DFT results

According to GGA-PBE, GaP [R-3m] (remark: without LO-TO splitting) has a maximum zone-center phonon frequency (no LO-TO splitting) of 446 1/cm. In experiments on GaP (zinc blende, F-43m), the highest zone-centre phonon is 367.3 cm⁻¹ (300 K, Raman scattering).
At the PET-OMat-S+D3(BJ) (machine-learned potential) level, trigonal SnPt₂S₆ [P3̄m1, #164] (remark: without LO-TO splitting) shows a maximum zone-center phonon frequency (no LO-TO splitting) of 354 1/cm.
At the GGA-PBEsol level, MnZn [Pm-3m] (remark: without LO-TO splitting) shows a maximum zone-center phonon frequency (no LO-TO splitting) of 253 1/cm.
At the MACE-MPA-0 (machine-learned potential) level, tetragonal CdMg₃O₄ [P4̄m2, #115] (remark: without LO-TO splitting) shows a maximum zone-center phonon frequency (no LO-TO splitting) of 579 1/cm.
According to SevenNet-0 (machine-learned potential), tetragonal In₃PSb₂ [I4/mmm, #139] (remark: without LO-TO splitting) has a maximum zone-center phonon frequency (no LO-TO splitting) of 234 1/cm.
At the GGA-PBEsol level, tetragonal FeRu [P4/mmm, #123] (+0.5% [100] uniaxial strain) (remark: doubtful; without LO-TO splitting) shows a maximum zone-center phonon frequency (no LO-TO splitting) of 164 1/cm.
According to PW91, tetragonal Zn₄TeSe₂S [P4̄2m, #111] (remark: without LO-TO splitting) has a maximum zone-center phonon frequency (no LO-TO splitting) of 261 1/cm.
According to revPBE, CaGa2P2 [P63/mmc] (remark: without LO-TO splitting) has a maximum zone-center phonon frequency (no LO-TO splitting) of 316 1/cm.
At the rVV10 level, SnO [Pmn21] (+1.2% biaxial strain in the (010) plane) (remark: without LO-TO splitting) shows a maximum zone-center phonon frequency (no LO-TO splitting) of 466 1/cm.
According to EAM (force field), B2 CoFe [Pm3̄m, #221] (remark: without LO-TO splitting) has a maximum zone-center phonon frequency (no LO-TO splitting) of 289 1/cm.
At the optB88-vdW level, tetragonal LiMgBi [P4/nmm, #129] (remark: without LO-TO splitting) shows a maximum zone-center phonon frequency (no LO-TO splitting) of 341 1/cm.
At the optB88-vdW level, hexagonal BaAgBi [P6₃/mmc, #194] (P = 1.5 GPa) (remark: without LO-TO splitting) shows a maximum zone-center phonon frequency (no LO-TO splitting) of 127 1/cm.